Simulation summary

formula, symmetry, system, theory, result, measured
In3GaPSb3, Pmm2, +1.2% uniaxial strain along [001], r2SCAN+rVV10, "ΔE vs. the undeformed cell 0.559 meV/atom; uniaxial stress (+ tensile, − compressive) 0.500 GPa", -
LiInO2, I41/amd, +3% biaxial strain in the (001) plane, WC, ΔE vs. the undeformed cell 12.49 meV/atom; mean biaxial stress (tension positive) 5.857 GPa, -
LaMg3, Fm-3m, -, PBE+D3, electronic DOS in a window of about ±0.2 eV centered on the Fermi energy 0.515 states/eV per atom; Fermi velocity averaged over the Fermi surface 5.425 10⁵ m/s, -
PdSb3, Im-3, -, DFT-PBEsol, electronic DOS in a window of about ±0.4 eV centered on the Fermi energy 0.480 states/eV per atom; G_VRH 27.69 GPa; Hill-averaged Young's modulus 74.49 GPa; c11 132.9 GPa; c12 53.75 GPa; c44 21.73 GPa, -
Li8HfO6, R-3, +1% biaxial strain in the (0001) plane, DFT-PBE, orientationally averaged effective hole mass (harmonic average) 1.248 mₑ; ΔE vs. the undeformed cell 0.889 meV/atom; mean biaxial stress (tension positive) 1.969 GPa, -
beta-Fe2PO5, I41/amd, -1% biaxial strain in the (001) plane, MACE-MPA-0 (machine-learned potential), atomic volume 12 Å³/atom, "unstrained Fe2PO5 (I41/amd): volume 11.13 Å³/atom (17 K, diffraction)"
V2Ni, Fm-3m, -, DFT-PBE, formation energy 0.5 eV atom⁻¹, -
NaTiSSe, Pmm2, -, RPBE, magnetic moment 0.2 μB per atom, -
NiAs-type IrSn, -, -, DFT-PBE, atomic volume 20 Å³/atom, volume 19.05 Å³/atom (diffraction)
PbHgS2, R-3m, at 2 GPa, PET-OMAD-S (machine-learned potential), frequency of the lowest Γ-point optical mode (negative values denote imaginary frequencies) 61.29 cm⁻¹, -
PdPtSe2S2, -, "two-dimensional structure, +1.5% uniaxial strain along a shortest lattice vector", DFT-PBE, electron affinity χ 4.3 eV, -
GeSiO4, C2221, +2% biaxial strain in the (001) plane, MACE-MPA-0 (machine-learned potential), atomic volume 16 Å³/atom, -
HfTeF2, P4/mmm, -, TPSS, frequency of the lowest Γ-point optical mode (negative values denote imaginary frequencies) -91.65 cm⁻¹, -
Cd2SeTe, R-3m, -, DFT (LDA), calculated energy gap 0.0 eV, -
wurtzite InSb, -, -1% biaxial strain in the (0001) plane, DFT-PBEsol, lattice strain perpendicular to the (0001) planes 0.542 %, -
In3BN4, P3m1, -, WC, formation energy 0.1 eV atom⁻¹, -